chalcopyrite GeP2Zn [I-42d], +3.38% shear strain between [100] and [001]; HLE16; calculated E_gap: 1.58 eV [expt.: unstrained GeP2Zn (I-42d): band gap 2.0 eV (single crystal, absorption edge and electroreflectance)]
tetragonal CoNi5 [P4/mmm]; LDA (remark: doubtful: it includes the strain energy of another functional's geometry); E_f: 0.02 eV/atom